First-principles data

crystal; symmetry; system; functional; remark; bulk modulus [GPa]; measured
Ga₂Al₂NP₃; P3m1; -; SevenNet-0 (machine-learned potential); -; 90; -
body-centered cubic strontium; -; -; WC; -; 15; Sr (fcc, Fm-3m): bulk modulus 12 GPa
carbon dioxide (CO₂); P4₂/mnm; at 4 GPa; r2SCAN+D3(BJ); -; 33; CO2 (Pa-3) at ambient pressure: bulk modulus 8 GPa (from measured speeds of sound)
Al₅Ga₃P₄As₄; Cm; -; DFT (PBEsol); -; 71; -
LaZr₂Ge; Cmcm; -; r2SCAN meta-GGA; -; 64; -
FeGaAl; P4₂/mmc; -; SevenNet-l3i5 (machine-learned potential); not the ground state; 119; -
SrReF₆; R3̄; -; SevenNet-l3i5 (machine-learned potential); -; 14; -
CaMg; Pm-3m; -; r2SCAN meta-GGA; -; 27; -